First-principles data

Compound	Symmetry	Case	Method	Remark	Theoretical E_g [eV]	lab value
Ba2 O6 Pb1 Sn1	P4/mmm	at 12 GPa	r2SCAN	doubtful	0.25	-
Cl12 Cs4 Ge1 Sn1	R-3m	-	LDA	-	2.15	-
In5Al2GaSe8	C2	-	PBEsol	-	0.00	-
Ba1 O6 Sr1 Zr2	Amm2	-1.5% biaxial strain in the (001) plane	HSE06@PBE	-	5.19	-
Ag2 Al1 Pd1	P3m1	at 2.5 GPa	rev-vdW-DF2	-	0.00	-
Te1 Zn1	-	at 1 GPa	GW (G0W0@PBE)	-	1.87	Te1 Zn1 (sphalerite, F-43m) at ambient pressure: band gap 2.25 eV (at Γ)
Ag6TeSe5	P3m1	-4.5% biaxial strain in the (0001) plane	PBE	-	0.00	-
ordered Cd0.75Zn0.25S	Cm	-2.4% uniaxial strain along [100]	PBE+D3(BJ)	-	1.30	-
CdSnO2	P4mm	at 1.5 GPa	HSE06@PBE	doubtful: the step to a band edge, which was taken from another method's bands, may not hold here	0.94	-
O6 Si2 Sn1	C222	at 12 GPa	PBE+rVV10L	-	2.22	-
Mg2 N4 Si1 Sn1	I-4	-	PBE	-	2.19	-
MoTaS4	P-6m2	on the lattice of MoReS4	r2SCAN	-	0.00	-
ordered Hg0.5Zn0.5Te	P6_3mc	-	TASK	-	0.79	-
Br1 Cs1 Ge1 I2	P4/mmm	-	B3PW91	-	1.51	-
Mo1 N5 Nb4	R-3m	-	PW91	-	0.00	-
S1 Se1 W1	P-3m1	+1.2% uniaxial strain along [1-100]	PBE+D3(BJ)	-	0.70	S1 Se1 W1 (P3m1): optical gap 1.9 eV (film, 1 layer, 0 K, photoluminescence)
demicheleite-(Cl) (BiSCl)	-	-	LDA	-	1.65	band gap 1.89 eV (experimental value quoted from Springer Materials)
Ga1 In3 S1 Se3	-	ultrathin sheet, +2.4% biaxial strain in its plane	HSE06@PBE	-	1.74	-
Hf2 Mo3 N6 W1	P3m1	+1.6% uniaxial strain along [0001]	r2SCAN	-	0.00	-
ZrSe2	-	sheet	HSE06	-	1.03	-
Ta2Nb3As5	R-3m	-	LAK	-	0.00	-
La2MnAlO6	P4/mmm	-	vdW-DF-cx	-	0.00	-
LaYGa2O6	R32	-	r2SCAN	-	4.13	-
La2FeAlO6	R-3	+3% biaxial strain in the (0001) plane, other dimensions held	PBEsol	doubtful	0.00	-